Computed values

zinc-blende ZnO, under biaxial strain of +1% in the (001) plane
functional: PBEsol
cell volume per atom: 11.8 Å3/atom
experimental value: unstrained ZnO (P63mc): volume 11.90 Å³/atom (293 K, diffraction)